We ran GGA-PBEsol on rhombohedral aluminium carbide ((0001) biaxial strain, ε = +1%) and found that its length of lattice vector a is 3.371 Å, its unit cell dimension c is 24.91 Å, its crystallographic density D_x is 2.926 g/cm^3, its avg. NN distance r_NN is 1.972 Å, its shortest center-to-vertex distance in the Al coordination polyhedron is 1.919 Å and its maximum first-shell Al–neighbour separation r_max is 2.184 Å. Experimentally, unstrained Al4C3 (hexagonal, R-3m) has a density of 2.99 g/cm³. Experimentally, unstrained Al4C3 (rhombohedral, R-3m) has a = 3.325, c = 24.94 Å.
We ran GGA-PBEsol on AlAsIn2P2 [I-4m2] (remark: without LO-TO splitting) and found that its highest phonon wavenumber at q = 0 (without LO–TO splitting) is 395 1/cm.
We ran GGA-PBEsol on AlAs3Ga2 [I-4m2] and found that its crystallographic density D_x is 4.750 g/cm^3, its avg. NN distance r_NN is 2.455 Å, its length of lattice vector a is 4.015 Å, its unit cell dimension c is 16.97 Å and its ⟨d⟩ from the As site to its 4 NNs is 2.455 Å.
When wurtzite silicon carbide (at 2 GPa) is calculated with GFN1-xTB (tight binding), the computed direct gap E_g,dir is 4.231 eV. Experimentally, SiC (cubic, F-43m) at ambient pressure has a smallest direct gap of 6.0 eV (300 K).
We ran PBE+D3(BJ) on Cl3FNa4 [Pm-3m] and found that its computed band gap E_g is 5.22 eV.
When InPS4 [I-4] is calculated with GGA-PBEsol, the elastic stiffness coefficient c13 is 19.33 GPa, the elastic stiffness coefficient c33 is 32.82 GPa, the elastic stiffness coefficient c44 is 18.85 GPa, the VRH Poisson's ratio is 0.250, the longitudinal sound velocity v_l (polycrystalline) is 3.450 km/s and the polycrystalline transverse sound velocity is 1.993 km/s. In the lab, InPS4 (I-4) shows a C13 of 23.8 GPa (Brillouin scattering), a C33 of 40.7 GPa (Brillouin scattering) and a C44 of 22.8 GPa (Brillouin scattering).
When Cd2STe [Cm] is calculated with GLLB-SC, the electron effective mass m* is 0.12 m_0.
When rock-salt rubidium chloride [Fm-3m] is calculated with PET-OMAD-S (machine-learned potential), the V/N is 35.0 A^3/atom. Experimentally, it has a volume of 35.60 Å³/atom (diffraction).
We ran GGA-PBE on CsCl-type MgPd and found that its V/N is 16.1 A^3/atom. Measurements on it find a volume of 15.78 Å³/atom (diffraction).
When PtS (platinum monosulfide) [P4_2/mmc] ((001) biaxial strain, ε = -1%) is calculated with GGA-PBEsol, the length of lattice vector a is 3.435 Å, the unit cell dimension c is 6.120 Å, the crystallographic density D_x is 10.45 g/cm^3, the avg. NN distance r_NN is 2.300 Å, the shortest center-to-vertex distance in the Pt coordination polyhedron is 2.300 Å and the maximum first-shell Pt–neighbour separation r_max is 2.300 Å. As measured, unstrained PtS (P42/mmc) has a density of 10.04 g/cm³ (300 K). As measured, unstrained PtS (tetragonal, P42/mmc) has a = 3.477 Å.
We ran WC on BN [F-43m] (at 4 GPa) and found that its V/N is 5.8 A^3/atom. When BN (F-43m) at ambient pressure is measured, the volume is 5.91 Å³/atom (diffraction).
We ran SevenNet-l3i5+D3(BJ) (machine-learned potential) on Janus SnSSe [P3m1] (+1% biaxial strain in the (0001) plane) and found that its frequency of the lowest Γ-point optical mode (negative values denote imaginary frequencies) is 117.7 1/cm.
When Ba3PbSe4 [Pm-3m] is calculated with GGA-PBEsol, the arithmetic mean of the Voigt and Reuss shear moduli is 22.31 GPa, the polycrystalline Young's modulus (Hill) is 56.95 GPa, the highest Gamma-point phonon wavenumber of the calculated cell is 133.6 1/cm, the VRH Poisson's ratio is 0.276, the longitudinal sound velocity v_l (polycrystalline) is 3.532 km/s and the polycrystalline transverse sound velocity is 1.964 km/s.
When Mo3N4Ru [P-6m2] is calculated with r²SCAN, the DOS within ~0.2 eV of E_F is 0.517 states/eV per atom.
We ran mBJ on cubic lithium sulphide and found that its direction-averaged hole mass m_h (harmonic mean) is 0.913 m_0.
When ClO4Tl [F-43m] is calculated with GGA-PBE, the V/N is 19.8 A^3/atom. As measured, it has a volume of 18.36 Å³/atom (diffraction).